MoP (space group P-6m2, no. 187), shear strain of +3% between the [0001] and [11-20] directions
functional: DFT (LDA)
density of states within about 0.2 eV of the Fermi level: 0.381 states/eV per atom
mean Fermi velocity: 6.336 10⁵ m/s
Drude plasma energy (mean over directions): 5.589 eV
resistivity times mean free path, ρλ (mean over directions): 11.05 10⁻¹⁶ Ω m²
energy relative to the unstrained cell: 7.230 meV/atom
shear stress: 5.559 GPa

B20 ReSi
functional: vdW-DF3-opt2
volume: 13.7 Å³/atom
observed: volume 13.61 Å³/atom (diffraction)

PtSeS (space group P3m1, no. 156)
functional: RPA@r2SCAN
energy of mixing from PtS2 and PtSe2 in the P-3m1 structure: 10.21 meV/atom

ordered Mo0.5W0.5Au5 (space group C2/m, no. 12)
functional: DFT-r2SCAN
mean distance from W to its 12 nearest neighbours: 2.889 Å
mean distance from Mo to its 12 nearest neighbours: 2.912 Å

Mo2CrMn3 (space group R-3m)
functional: BLYP
density of states within about 0.2 eV of the Fermi level: 1.564 states/eV per atom

Nb3Ti2N5 (space group P-6m2, no. 187)
functional: DFT-HSE06
remark: doubtful: it includes the strain energy of another functional's geometry
energy of formation: -1.39 eV/atom

Cu2Ag3V (space group P4/mmm, no. 123)
functional: DFT (LDA)
remark: not the ground state; doubtful
density of states within about 0.2 eV of the Fermi level: 0.612 states/eV per atom

ordered Cd0.25Hg0.75Te (space group Amm2, no. 38)
functional: DFT-r2SCAN
lattice constant a: 4.651 Å
lattice constant b: 9.294 Å
lattice constant c: 13.12 Å
density: 7.169 g/cm³
mean distance to the nearest neighbour: 2.843 Å
shortest distance from Cd to its first shell of neighbours: 2.840 Å

Ni2Ge (space group P63/mmc, no. 194)
functional: PET-OMat-S (machine-learned potential)
volume: 11.8 Å³/atom

AlAuS2 (space group P2/c, no. 13)
functional: DFT-r2SCAN
volume: 18.8 Å³/atom

MoAs2 (space group P-6m2, no. 187), keeping the CrAs2 lattice
functional: BEEF-vdW
lowest optical phonon at the zone centre (negative if imaginary): 178.9 cm⁻¹

Ti2Zr3NbN6 (space group P-3m1, no. 164)
functional: PET-OMat-S (machine-learned potential)
elastic constant C44: 161.9 GPa
Poisson's ratio (Hill average): 0.281
longitudinal speed of sound in a polycrystal: 7.914 km/s
transverse speed of sound in a polycrystal: 4.364 km/s
elastic Debye temperature: 648.8 K